Computed values

- AgTaO<sub>3</sub> (#167): DFT (r2SCAN) crystallographic density D<sub>x</sub> 9.23 g cm⁻³, energy relative to the most stable decomposition products -1 meV atom⁻¹, cohesive energy (E<sub>coh</sub>) 6.10 eV per atom; vs experimental value: AgTaO3 (perovskite type): density = 9.244 g/cm³ (X-ray cell volume)
- bixbyite Al<sub>2</sub>O<sub>3</sub> (#206): BEEF-vdW atomic volume 9.1 Å³/atom; vs experimental value: Al2O3 (R-3c): volume = 8.47 Å³/atom (diffraction)
- Hf<sub>3</sub>TaWSi<sub>3</sub>N (#162), (10-11)-oriented surface: DFT (r2SCAN) surface formation energy 2.38 J/m²
- Y<sub>3</sub>NiBi<sub>3</sub> (#119): DFT (r2SCAN) enthalpy of formation -0.94 eV per atom
- BaSrBe<sub>4</sub>N<sub>4</sub> (#123): r2SCAN+rVV10 crystallographic density D<sub>x</sub> 5.10 g cm⁻³, energy relative to the most stable decomposition products 62 meV atom⁻¹, cohesive energy (E<sub>coh</sub>) 5.05 eV per atom
- FeSbO<sub>4</sub> (#109): r2SCAN+U magnetic moment 0.00 Bohr magnetons per atom
- Tl<sub>2</sub>Ir<sub>2</sub>O<sub>7</sub> (#152), neutral Vac<sub>O</sub> defect: DFT (r2SCAN) change in total cell magnetization due to one vacancy -2.54 Bohr magnetons
- HfB<sub>2</sub>O<sub>5</sub> (#60): DFT (r2SCAN) magnetic moment 0.00 Bohr magnetons per atom
- Sr6Ce2O9 (Cmcm), gap: HSE06, wavelength: 589, thickness: 500: an independent-particle absorption spectrum (r2SCAN, shifted to HSE06's gap) theoretical energy of the absorption threshold above the fundamental gap 0.23 eV, index of refraction at 589 nm 1.90, refractive-index anisotropy at 589 nm 0.018
- Ti<sub>6</sub>Pt<sub>7</sub>Ge<sub>3</sub>As<sub>4</sub> (#146), compare: mixture: DFT (PBEsol) PBEsol equilibrium volume 18.05 Å³/atom, PBEsol formation enthalpy ΔH<sub>f</sub> at 0 K -0.776 eV per atom
- Pb<sub>3</sub>Zr<sub>2</sub>TiO<sub>9</sub> (#156): DD-r2SCANH with spin-orbit coupling excess of the smallest direct bandgap over the fundamental bandgap at the DD-r2SCANH level 0.00 eV
- SnSeS (R3m): HSE06+D3 enthalpy of formation -0.46 eV per atom
- ZrTaVIr<sub>3</sub>Sn<sub>2</sub>Bi (#8): DFT (r2SCAN) atomic volume 20.2 Å³/atom
- Hg2Mo3I5Br3 (P-1): r2SCAN+rVV10 enthalpy of formation -0.46 eV per atom
- Cs<sub>2</sub>Zr<sub>9</sub>Ru<sub>12</sub>Al<sub>5</sub>Sn<sub>2</sub> (#115): DFT (PBEsol) atomic volume 19.6 Å³/atom
- LaSc<sub>3</sub>Ge<sub>2</sub> (#129): DFT (r2SCAN) magnetic moment 0.32 Bohr magnetons per atom